Calculations on monoclinic La8Nb7VO32 (P2) with DD-RSH-CAM with spin-orbit coupling yield a calculated bandgap energy of 6.18 eV.

With HSE06 hybrid DFT, we obtain for monoclinic Cu3AsSe2S2 (C2) a calculated bandgap energy of 0.25 eV.

Measurements on Al2O3 (R-3c) find a band gap of 9.0 eV. Calculations on orthorhombic alumina (Pbcn) with r2SCAN meta-GGA yield a calculated bandgap energy of 6.56 eV.

With HSE06 hybrid DFT, we obtain for NaCl-type barium telluride a calculated bandgap energy of 2.35 eV.

In experiments on NaTaO3 (phase not stated), the band gap is 4.0 eV (powder, NiO-loaded photocatalyst). Calculations on tetragonal sodium tantalate (P4/mbm) with DD-RSH-CAM with spin-orbit coupling yield a calculated bandgap energy of 4.79 eV.

With HSE06 hybrid DFT, we obtain for cubic holmium aluminate (Pm-3m) (remark: 4f levels left out) a calculated bandgap energy of 4.48 eV.

Experimentally, AgInSe2 (I-42d) has a band gap of 1.2 eV (polycrystal, 295 K, optical transmittance). Calculations on chalcopyrite silver indium selenide (I-42d) with HSE06 hybrid DFT yield a calculated bandgap energy of 0.92 eV.

With HSE06 hybrid DFT, we obtain for MoO2 (Pnma) a calculated bandgap energy of 1.76 eV.

With r2SCAN meta-GGA, we obtain for hexagonal Er2Ni12As7 (P-6) (remark: 4f levels left out) a calculated bandgap energy of 0.00 eV.

With r2SCAN meta-GGA, we obtain for hexagonal Li5Sn (P6/mmm) a calculated bandgap energy of 0.00 eV.

Calculations on Mg3ZnO4 (Pm-3m) with DD-RSH-CAM with spin-orbit coupling yield a calculated bandgap energy of 6.17 eV.

Experimentally, Bi2Te1.5S1.5 (alloy, R-3m) has a band gap of 0.2 eV (ARPES at 10-80 K). Calculations on Bi4Te3S3 (R3m) with HSE06 hybrid DFT (remark: without spin-orbit coupling) yield a calculated bandgap energy of 0.75 eV.